| formula | symmetry | case | method | cell volume per atom [Å³/atom] | experiment |
|---|---|---|---|---|---|
| CdMnSeTe | Cm, No. 8 | -0.75% [100] uniaxial strain | DFT-PBEsol | 29 | - |
| YTiO3 | R-3c, No. 167 | - | DFT-PBE | 12 | YTiO3 (Pnma): volume = 11.47 Å³/atom (127 K, diffraction) |
| MgPb | Pmma, No. 51 | +3% (001) biaxial strain | revPBE | 28 | - |
| β-tin telluride | - | - | DFT (LDA) | 30 | volume = 31.11 Å³/atom (diffraction) |
| Ni2InSb | Pmma, No. 51 | +2% [001] uniaxial strain | DFT-PBE | 18 | - |
| CdCoO2 | P-4m2 | +1% uniaxial strain along [110] | MACE-MPA-0 (machine-learned potential) | 14 | - |
| ordered Cd0.5Zn0.5O | P-4m2, No. 115 | - | r2SCAN+rVV10 | 14 | - |
| Mn2TiV2O8 | P21/c, No. 14 | - | PBE+U | 12 | - |
| K2CaC2O6 | R-3m, No. 166 | -3% (10-10) biaxial strain | DFT-PBEsol | 13 | unstrained K2CaC2O6 (R-3m): volume = 13.76 Å³/atom (diffraction) |
| Cs2AgTaS4 | Fddd | +1.5% uniaxial strain along [100] | DFT-PBEsol | 32 | unstrained Cs2AgTaS4 (Fddd): volume = 32.40 Å³/atom (diffraction) |
| WCu5 | P6322, No. 182 | - | DFT (r2SCAN) | 12 | - |
| Ta4Nb3C7 | R-3m, No. 166 | +1% (0001) biaxial strain | PET-OMat-S (machine-learned potential) | 11 | - |
| zinc-blende mercury selenide | - | +1.2% (111) biaxial strain | DFT (r2SCAN) | 30 | unstrained HgSe (F-43m): volume = 28.07 Å³/atom (diffraction) |
| TiMo3N4 | P2/m, No. 10 | - | PET-MAD-S 1.6 (machine-learned potential) | 10 | - |
| ordered CdSn0.25Ge0.25Si0.5N2 | P1, No. 1 | - | DFT-PBEsol | 13 | - |
| orthorhombic zinc silicon nitride | - | +0.75% [100] uniaxial strain | MACE-MPA-0+D3(BJ) (machine-learned potential) | 10 | - |
| tetragonal pentatantalum trisilicide | - | -1.6% (001) biaxial strain | DFT (r2SCAN) | 16 | unstrained Ta5Si3 (I4/mcm): volume = 15.44 Å³/atom (diffraction) |
| hcp Hf | P63/mmc | +2% uniaxial strain along [11-20] | PET-OMAD-S (machine-learned potential) | 22 | unstrained Hf (P63/mmc): volume = 22.38 Å³/atom (diffraction) |
| Sn2GeSe6 | P-31m, No. 162 | +2.4% (0001) biaxial strain | rev-vdW-DF2 | 26 | - |
| beta-tin monosulfide | Cmcm, No. 63 | -1.6% [001] uniaxial strain | rev-vdW-DF2 | 24 | unstrained SnS (Pnma): volume = 24.19 Å³/atom (diffraction) |
| 2H-tungsten diselenide | P63/mmc, No. 194 | - | rVV10 | 22 | volume = 20.15 Å³/atom (diffraction) |
| WCoGe | P-62m, No. 189 | - | SevenNet-0 (machine-learned potential) | 14 | - |
| ordered Hf0.5Ti0.5MoSi4 | Pm, No. 6 | +0.8% (100) biaxial strain | SevenNet-l3i5 (machine-learned potential) | 15 | - |
| rhombohedral lithium niobate | R3c, No. 161 | -1.5% [11-20] uniaxial strain | PET-OMAD-S (machine-learned potential) | 10 | unstrained LiNbO3 (R3c): volume = 10.55 Å³/atom (diffraction) |